compound	symmetry	system	method	Eg from paramagnetic DMFT optics [eV]	reflectance at a wavelength of 633 nm from dynamical mean-field theory [%]	α_DMFT(λ = 633 nm) [per μm]	conductivity spectral weight from 0 to 0.5 eV in DMFT, normalised to its band-theory value [%]	fraction of incident solar energy absorbed by the flat metal surface in DMFT [%]	visible light transmittance of a 10 nm metal film (DMFT) [%]	measured
Ni	Fm-3m	double counting: fixed, kelvin: 600, wavelength: 633	r2SCAN+DMFT at 600 K with a fixed double counting	0.0	67	77.3	70	31	29	Ni (Fm-3m): band gap = 0 eV (a metal, no gap)
Fe3CoAl4	P4/mmm	double counting: fixed, kelvin: 600, wavelength: 633	r2SCAN+DMFT at 600 K with a fixed double counting	0.0	50	56.2	58	47	33	-